Calculated properties

| compound | space group | system | functional | remark | result | measured |
|---|---|---|---|---|---|---|
| cubic quadruple perovskite CaMn7O12 | - | - | HSE06 | not the ground state | net magnetic moment μ 1.35 μ_B/atom | - |
| GaFe | No. 221 | - | MACE-MPA-0 (machine-learned potential) | - | formation energy -0.06 eV/atom | - |
| PtPd4Ag3Au | No. 44 | - | PBEsol | - | theoretical band-gap energy 0.00 eV | - |
| In3Al2BSb6 | No. 156 | - | MACE-MPA-0 (machine-learned potential) | - | atomic volume 31.0 Å³/atom | - |
| Cd5MgTe5S | No. 8 | - | PBEsol | - | atomic volume 26.0 Å³/atom | - |
| BaBiCuS2Se | No. 63 | - | PBEsol | - | atomic volume 24.5 Å³/atom | - |
| C7H4Cl2Se | No. 11 | - | r2SCAN+D3(BJ)-ATM | - | lowest optical-branch frequency at the BZ center (negative for an imaginary mode) 30.43 1/cm | - |
| SiTe2 | No. 205 | +1.6% uniaxial strain along [111] | PBEsol | - | theoretical band-gap energy 0.00 eV | - |
| PbCd3S4 | No. 9 | - | HSE06 | - | mass per unit volume 5.200 g cm⁻³; average nearest-neighbor distance 2.559 Å; unit-cell edge length a 8.307 Å; b lattice parameter 14.57 Å; lattice parameter c 8.270 Å; conventional unit-cell parameter β 120.9 ° | - |
| AgCu2I4 | No. 111 | at 1 GPa | PBEsol | - | R(589 nm) 10.61 %; refractive index at 589 nm 1.955; imaginary part of the refractive index at 589 nm 0.126; refractive index at 193 nm 2.437; imaginary part of the refractive index at 193 nm 1.581 | - |
| C16H10O4S10 | No. 2 | - | rVV10 | - | lowest optical-branch frequency at the BZ center (negative for an imaginary mode) 29.42 1/cm | - |
| AsOF | No. 9 | at 8 GPa | HSE06+D3 | - | atomic volume 12.9 Å³/atom | - |
| Mn2NbB4 | Immm | - | LDA | - | net magnetic moment μ 0.52 μ_B/atom | - |
| CoCu2Pt2Pd4 | No. 44 | - | PBEsol | - | atomic volume 13.6 Å³/atom | - |
| KO2Cl | No. 63 | - | HSE06 | - | atomic volume 18.7 Å³/atom | volume = 18.07 Å³/atom (293 K, diffraction) |
| MgGe2O5 | No. 2 | - | GW (G0W0@HSE06) | - | theoretical band-gap energy 5.74 eV | - |